At the DD-RSH-CAM level, Au$_{3}$Se$_{2}$TaTe$_{2}$ (Cmm2) shows a calculated band gap of 1.69 eV. At the DFT (PBEsol) level, Na2ScInI4Br2 (P-1) (remark: doubtful) shows a mean electron mass of 0.86 m_e. At the PBEsol0 level, rock-salt CaO (biaxially strained by +2% in the (110) plane) shows a volume of 13.9 Å³/atom. In the lab, unstrained CaO (Fm-3m) shows a volume of 13.94 Å³/atom (298 K, diffraction). At the DFT (PBEsol) level, MgCu2Sn (P4/mmm) (remark: without LO-TO splitting) shows a top optical phonon of 272 cm-1. According to r2SCAN meta-GGA, Ca2Ta2O7 (Cmcm) (at 20 GPa) (remark: without LO-TO splitting) has a top optical phonon of 1030 cm-1. According to HSE06 hybrid DFT, Ba2CaTe3 (P-3m1) has a calculated smallest direct gap of 2.876 eV. At the HSE06 hybrid DFT level, Ba2Sr2CaO5 (Cm) shows a highest zone-centre vibration of the computed cell of 367.0 cm⁻¹. At the DFT (PBEsol) level, Ge$_{2}$W (I4/mmm) shows a density of states within about 0.2 eV of the Fermi level of 0.285 states/eV per atom and a mean Fermi velocity of 4.589 10⁵ m/s. At the CAM-B3LYP level, O$_{2}$RbSc (P6$_{3}$/mmc) (uniaxial strain ε = +1% along [1$\bar{1}$00]) shows a calculated smallest direct gap of 8.735 eV, an energy relative to the unstrained cell of 0.934 meV/atom and a uniaxial stress, positive in tension of 2.027 GPa. According to r2SCAN meta-GGA, K4H2ClBr (P2/m) (at 8 GPa) has a lattice constant a of 6.833 Å, a lattice constant b of 3.948 Å, a lattice constant c of 6.662 Å, a density of 2.692 g/cm³, a mean distance to the nearest neighbour of 2.671 Å and a shortest distance from K to its first shell of neighbours of 2.565 Å. At the DFT (PBEsol) level, Na2LiInBr2Cl4 (P1) (+1.6% uniaxial strain along [100]) (remark: without LO-TO splitting) shows a top optical phonon of 271 cm-1. According to BLYP, AuC$_{2}$STa$_{4}$ (P$\bar{6}$m2) has a density of states within about 0.2 eV of the Fermi level of 0.339 states/eV per atom. At the HSE06 hybrid DFT level, BaPdSi3 (I4mm) shows an energy of formation of -0.52 eV/atom. At the r2SCAN meta-GGA level, BaCo2B2 (I4/mmm) shows an energy of formation of -0.24 eV/atom. According to PET-OMat-S (machine-learned potential), InGa2 (I41/amd) (remark: doubtful) has a volume of 22.4 Å³/atom. According to rMS-RPBEl, Cu$_{3}$Rh (Pmm2) has a density of states within about 0.2 eV of the Fermi level of 0.682 states/eV per atom.